compound, space group, system, theory, remark, result, experiment
Pb2SiGe2, No. 8, -, mBEEF, doubtful: it includes the strain energy of another functional's geometry, ΔH_f 0.2 eV atom⁻¹, -
Cd2Mg4Se3Te3, No. 156, -, MS-B86bl, -, reciprocal of the direction-averaged inverse hole effective mass 0.376 m_e, -
Hf3NiN, No. 63, -, PBEsol+DMFT, -, largest lasting magnetic moment of any d shell in the paramagnetic regime 0.051 μB; largest equal-time local magnetic moment of any d shell 1.062 μB; quasi-particle mass in units of the bare band mass 1.063, -
Au7Ag2In2, C2/m, -0.5% uniaxial strain along [001], MACE-MPA-0 (machine-learned potential), -, V/N 20 Å³/atom, -
NbCu4, No. 166, -, hybrid DFT (HSE06), -, calculated E_gap 0.0 eV, -
ilmenite NiTiO3, R-3, at 12 GPa, r2SCANh, -, net magnetic moment μ 0.4 μ_B/atom, "NiTiO3 (R-3) at ambient pressure: saturation moment per atom = 0.446 μB (in a saturating field, 1.5 K, pulsed-field magnetisation)"
ZrVS3Se, Pm, -, rVV10, -, density of states within about 0.2 eV of the Fermi energy 0.502 states/eV per atom; spin polarisation near the Fermi level 87.57 %; shear modulus (VRH average) 23.70 GPa; VRH-averaged elastic modulus E 58.88 GPa; largest local spin magnetic moment μ_spin 1.069 μB; ν_H 0.242, -
VFeCoGa, No. 93, -, MACE-MPA-0 (machine-learned potential), -, shear modulus (VRH average) 86.47 GPa; VRH-averaged elastic modulus E 226.1 GPa; ω_max(Γ) of the simulation cell 286.3 cm^-1; energy relative to the F-43m ordering -28.90 meV/atom; ν_H 0.307; longitudinal wave velocity of the polycrystalline aggregate 6.132 km/s, -
PtNO2F6, No. 65, -, revTPSS, -, calculated E_gap 0.0 eV, -
gray As, R-3m, -2% uniaxial strain along [1-100], vdW-DF3-opt2, -, minimum optical phonon frequency ω_min at the Γ point (imaginary modes negative) 172.3 cm^-1, -
silicon tetrafluoride, No. 217, at 2 GPa, DFT (LDA), -, V/N 12 Å³/atom, -
HgSbAs, No. 156, -, rev-vdW-DF2, -, V/N 27 Å³/atom, -